{"compound": "uranium titanium fluoride UTiF₆", "space_group": "Immm", "method": "r2SCAN+U", "electrons per atom (filled shells, U 6d)": 0.9, "band centre from the valence band top (filled shells, U 6d) [eV]": -7.38, "electrons per atom (filled shells, U 5f)": 3.2, "band centre from the valence band top (filled shells, U 5f) [eV]": -0.12, "electrons per atom (filled shells, Ti 3d)": 1.9, "band centre from the valence band top (filled shells, Ti 3d) [eV]": -4.55}
{"compound": "AsBr5Cl6", "space_group": "P-1", "method": "r2SCAN+rVV10 shifted to the HSE06 gap", "refractive index at 589 nm (at 60° from a)": 1.92, "refractive index at 589 nm (at 43° from c)": 2.47, "refractive index at 589 nm (at 42° from a)": 2.99}
{"compound": "LaO₆RuSrZn", "space_group": "Pc", "method": "DFT (r2SCAN)", "nearest neighbours (Ru–O) [Å]": 1.94, "nearest neighbours (Zn–O) [Å]": 2.07, "nearest neighbours (La–O) [Å]": 2.42, "nearest neighbours (Sr–O) [Å]": 2.49}
{"compound": "Ti2MoAl2", "space_group": "C2/m", "method": "DFT (r2SCAN)", "permittivity at 633 nm (ε1)": 1.9, "permittivity at 633 nm (ε2)": 26}
{"compound": "Gd3Sn7", "space_group": "Cmmm", "method": "DFT (r2SCAN)", "shear modulus [GPa]": 34.8, "Young's modulus [GPa]": 87.8, "Poisson ratio": 0.26, "density [g/cm³]": 8.20, "hydrostatic bulk modulus [GPa]": 60.9, "universal anisotropy index": 0.54}
{"compound": "C₂H₆Cl₄STe", "space_group": "P2₁/c", "method": "r2SCAN+rVV10", "volume [Å³ per atom]": 16.2, "experimental value": "volume 16.44 Å³/atom (120 K, diffraction)"}
{"compound": "ScHf₃Mn₈ intermetallic", "space_group": "Cm", "method": "DFT (r2SCAN)", "volume [Å³ per atom]": 16.1}
{"compound": "yttrium zinc selenide Y₂ZnSe", "space_group": "R-3m", "method": "DFT (r2SCAN)", "resistivity times mean free path along worst axis [×10⁻¹⁶ Ω m²]": 37.0}
{"compound": "SSeTa", "space_group": "R3m", "method": "r2SCAN+rVV10", "mean Bader basin volume (Ta) [Å³]": 13.2, "mean Bader basin volume (Se) [Å³]": 25.9, "mean Bader basin volume (S) [Å³]": 23.9}
{"compound": "potassium calcium tin sulfide K₂CaSnS₄", "space_group": "I-42m", "method": "hybrid DFT (HSE06)", "theoretical band gap [eV]": 3.60}
{"compound": "ErTmO2S", "space_group": "P3m1", "method": "DFT (r2SCAN)", "mean electron effective mass [electron masses]": 0.67}
{"compound": "Ge₄Pd₃SiSr₂", "space_group": "P-4m2", "method": "DFT (r2SCAN)", "volume [Å³ per atom]": 19.8}